Computed values

At the PET-OMat-S (machine-learned potential) level, Pd3Au3Sn2 [Pmm2] (-0.8% biaxial strain in the (001) plane) shows a cell volume per atom of 17.8 Å^3/atom.

At the r²SCAN level, KNaNiF4 [Fmm2, #42] ((110)-plane biaxial strain: +2%) shows a net magnetization of 0.00 μ_B/atom.

According to vdW-DF2, PbSrZr2O6 [Amm2, #38] (remark: doubtful: it includes the strain energy of another functional's geometry) has a ΔHf of -3.23 eV atom⁻¹.

According to PBEsol, a two-dimensional crystal of tungsten(IV) sulfide (in-plane uniaxial ε = +0.8%, ⊥ shortest lattice translation) has an IP of 5.75 eV.

At the LDA level, villiaumite (sodium fluoride) shows a cell volume per atom of 11.2 Å^3/atom. Measurements on NaF (Fm-3m) find a volume of 12.49 Å³/atom (341 K, diffraction).

At the SevenNet-l3i5 (machine-learned potential) level, cubic perovskite barium titanium oxide (-2.4% strain along [110], no Poisson relaxation) shows a lowest optical-branch frequency at the BZ center (negative for an imaginary mode) of -220.0 cm^-1.

According to PBEsol, PbAs [P-6m2, #187] has a cell volume per atom of 24.3 Å^3/atom.

At the MACE-MPA-0 (machine-learned potential) level, Sr2RuSnO6 [I4/m, #87] ((001)-plane biaxial strain: -0.8%) shows a total energy per atom referenced to zero strain of 1.194 meV/atom and an average of the two in-plane principal stresses (tension taken as positive) of -1.840 GPa.

At the PBE level, ordered GeS0.5Se1.5 [C2, #5] ((100)-plane biaxial strain: -1%) shows a cell volume per atom of 28.3 Å^3/atom.

According to PET-MAD-S 1.6 (machine-learned potential), a two-dimensional crystal of carbon has an average two-dimensional elastic modulus E2D of 295.2 N/m.

According to PBEsol, cubic antiperovskite Ba3NAs (+1% strain along [111], no Poisson relaxation) has a total energy per atom referenced to zero strain of 0.609 meV/atom and a σ_uniaxial (tensile > 0) of 0.737 GPa.

According to MACE-MPA-0 (machine-learned potential), ZrTiV2O8 [Imm2] has a lowest optical-branch frequency at the BZ center (negative for an imaginary mode) of -131.3 cm^-1.

According to PET-OMat-S (machine-learned potential), BeBi3PS4 [P-43m, #215] has a ΔHf of -0.19 eV atom⁻¹.

According to PET-OMAD-S (machine-learned potential), AlGa3N4 [P3m1] (-2.25% uniaxial strain along [11-20]) has a lowest optical-branch frequency at the BZ center (negative for an imaginary mode) of 99.33 cm^-1.

According to PBEsol, Sn3HfZr2O9 [Cmmm, #65] has a reciprocal of the direction-averaged inverse hole effective mass of 0.395 m₀.

According to PBE, TiCoAl2 [Fm-3m, #225] (remark: doubtful: the cell is unstable against strain in DFT) has an elastic constant C11 of 111.2 GPa, an elastic constant C12 of 139.3 GPa and an elastic constant C44 of 41.43 GPa.

At the PBE level, Hf2ZrTiSi4 [Pm] (+1.6% biaxial strain in the (010) plane, other dimensions held) shows a density of states within about 0.2 eV of the Fermi energy of 0.285 states/eV per atom, a total energy per atom referenced to zero strain of 8.797 meV/atom and an average of the two in-plane principal stresses (tension taken as positive) of 5.113 GPa.

At the PW91 level, a sheet of In3Ga3Se2STe3 (remark: doubtful) shows a CBM depth below vacuum of 4.49 eV.

According to LDA+U, KLaHf2O6 [Fm-3m, #225] (remark: doubtful) has a reciprocal of the direction-averaged inverse hole effective mass of 1.357 m₀.

At the MACE-MPA-0 (machine-learned potential) level, SrNb3C6 [R3m] shows an elastic constant C44 of 30.07 GPa.

At the r²SCAN level, Cs2LiSbI6 [Fm-3m, #225] (under 6 GPa) (remark: without LO-TO splitting) shows a highest phonon wavenumber at q = 0 (without LO–TO splitting) of 312 cm^-1.

According to rev-vdW-DF2, theophrastite (H2NiO2) ((0001)-plane biaxial strain: -0.75%) has a relative change in the (0001) interplanar spacing of 0.673 %.

According to r²SCAN, theta-CuGa2 [P4/mmm] (+3% biaxial strain in the (001) plane) (remark: without LO-TO splitting) has a highest phonon wavenumber at q = 0 (without LO–TO splitting) of 237 cm^-1.

At the PBE level, B8 aluminum monophosphide ((0001)-plane biaxial strain: +1%) (remark: doubtful) shows a density of states within about 0.2 eV of the Fermi energy of 0.148 states/eV per atom and a total energy per atom referenced to zero strain of 2.112 meV/atom.

At the HSE06@PBE level, BaSrHf2O6 [I-42m, #121] shows a calculated bandgap of 5.62 eV.

According to PBE, ordered Ta5Ge1.5Si1.5 [Fmm2, #42] has a ΔHf of -0.43 eV atom⁻¹.

According to PET-OMAD-S (machine-learned potential), Hf2Zr2Ti3N7 [R3m] has an elastic constant C44 of 186.4 GPa, a Poisson's ratio νH in the Hill approximation of 0.256, a longitudinal acoustic velocity (polycrystalline average) of 7.120 km s⁻¹, a transverse sound velocity vt of the polycrystalline aggregate of 4.079 km s⁻¹ and a Debye temperature (elastic) of 614.0 K.

According to SCAN, SbInNi2O6 [R3, #146] has a calculated smallest direct gap of 1.180 eV.

According to PW91, α-ditantalum carbide [P-3m1, #164] (remark: doubtful) has an average band velocity magnitude at EF of 4.042 10⁵ m/s.

At the PET-MAD-S 1.6 (machine-learned potential) level, zirconium silicon telluride [P4/nmm, #129] (keeping the ZrSiSe lattice) shows an elastic constant C44 of 104.6 GPa, a Poisson's ratio νH in the Hill approximation of 0.267, a longitudinal acoustic velocity (polycrystalline average) of 5.938 km s⁻¹, a transverse sound velocity vt of the polycrystalline aggregate of 3.349 km s⁻¹ and a Debye temperature (elastic) of 417.3 K.

At the MACE-MPA-0 (machine-learned potential) level, NaLaSn2O6 [I-42m, #121] (remark: without LO-TO splitting) shows a highest phonon wavenumber at q = 0 (without LO–TO splitting) of 717 cm^-1.

At the SevenNet-0 (machine-learned potential) level, LaScHf2O7 [C2/c] (C2 order with 33% unlike pairs) shows a K0 of 105 GPa.